DFT results

When HgCdS2 (space group P3m1) is calculated with HSE06@PBE, the computed largest energy gap near the Fermi level is 1.134 eV and the computed HOMO-LUMO energy gap ΔEHL is 1.134 eV.
When the Ge_i (q = 0) defect in Ge3Si3N8 (space group P31c) (supercell of 28 atoms) is calculated with HSE06@PBE, the computed largest energy gap near the Fermi level is 2.250 eV and the computed HOMO-LUMO energy gap ΔEHL is 1.847 eV.
When the Cu_Zn defect in ZnMgO2 (space group Pmc2_1) (1-in-8 replacement) is calculated with DFT (PBEsol), the computed largest energy gap near the Fermi level is 1.112 eV and the computed HOMO-LUMO energy gap ΔEHL is 0.000 eV. When ZnMgO2 (alloy, P63mc) is measured, the band gap is 4.5 eV (film).
When the Cd_Te (q = 0) defect (next to 3 Mg and 1 Zn) in ZnCdMgTe3 (space group P3m1) (supercell of 24 atoms) is calculated with DFT-LDA, the computed largest energy gap near the Fermi level is 0.665 eV and the computed HOMO-LUMO energy gap ΔEHL is 0.000 eV.
We ran PBE+D3 on 4H-SiC and found that its computed largest energy gap near the Fermi level is 2.226 eV and its computed HOMO-LUMO energy gap ΔEHL is 2.226 eV. Experimentally, SiC (P63mc) has a band gap of 3.26 eV (4H, indirect).
When ZrSSe (space group Imma) is calculated with HSEsol, the computed largest energy gap near the Fermi level is 0.677 eV and the computed HOMO-LUMO energy gap ΔEHL is 0.677 eV. Experimentally, ZrSSe (alloy, P-3m1) has a band gap of 1.32 eV (optical absorption).
When the Mg_Al defect (site 1 of 4) in Al2GaN3 (space group P3m1) (8.33% Mg-doped) is calculated with PBEsol+D3(BJ), the computed largest energy gap near the Fermi level is 2.950 eV and the computed HOMO-LUMO energy gap ΔEHL is 0.000 eV. Experimentally, Al2GaN3 (alloy, P63mc) has a band gap of 4.87 eV (film, optical transmittance and reflectance).
When rock-salt CdS is calculated with DFT (PBE), the computed largest energy gap near the Fermi level is 0.247 eV and the computed HOMO-LUMO energy gap ΔEHL is 0.247 eV. When CdS (P63mc) is measured, the band gap is 2.4 eV (bulk).
We ran DFT-LDA on the Pb_In defect in AlInN2 (space group I-42d) ((001) biaxial strain ε∥ = +1.2% (ordered-cell indexing), 1 of 8 sublattice sites) and found that its computed largest energy gap near the Fermi level is 1.027 eV and its computed HOMO-LUMO energy gap ΔEHL is 0.000 eV. In the lab, Al0.5In0.5N (alloy, wurtzite, P63mc) shows an optical gap of 2.56 eV (film, sputtered on sapphire, degenerate n-type 10^20-10^21 cm-3, Burstein-Moss shifted).
When the Ag_Si defect in GeSiO4 (space group Cmmm) (1-in-4 replacement) is calculated with DFT (PBEsol), the computed largest energy gap near the Fermi level is 0.969 eV and the computed HOMO-LUMO energy gap ΔEHL is 0.000 eV.
We ran HSE06@PBE on a neutral S-on-Se antisite in Mo2S2SeTe (space group P3m1) (under -3% of biaxial strain in the (0001) plane, 24-atom cell) and found that its computed largest energy gap near the Fermi level is 1.044 eV and its computed HOMO-LUMO energy gap ΔEHL is 1.044 eV.
We ran r2SCAN meta-GGA on the Sb_Mn defect in MnSe (space group R-3m) (1-in-14 replacement) and found that its computed largest energy gap near the Fermi level is 1.170 eV and its computed HOMO-LUMO energy gap ΔEHL is 0.000 eV. Experimentally, undoped MnSe (NaCl type, Fm-3m) has a band gap of 2.5 eV.
We ran HSE06@PBE on Al5GaN6 (space group Cm) and found that its computed largest energy gap near the Fermi level is 4.902 eV and its computed HOMO-LUMO energy gap ΔEHL is 4.902 eV.
When zinc-blende AlP (space group F-43m) is calculated with PBE0, the computed largest energy gap near the Fermi level is 3.125 eV and the computed HOMO-LUMO energy gap ΔEHL is 3.125 eV. Experiment gives AlP (F-43m) a band gap of 2.43 eV (zinc blende, 298 K).
We ran HSEsol on In2BSbAs2 (space group Cm) and found that its computed largest energy gap near the Fermi level is 0.869 eV and its computed HOMO-LUMO energy gap ΔEHL is 0.869 eV.
We ran DFT (PBE) on Ge substituting for Al (site 2 of 4) in GaAl2P3 (space group P1) (1 in 8) and found that its computed largest energy gap near the Fermi level is 0.937 eV and its computed HOMO-LUMO energy gap ΔEHL is 0.000 eV.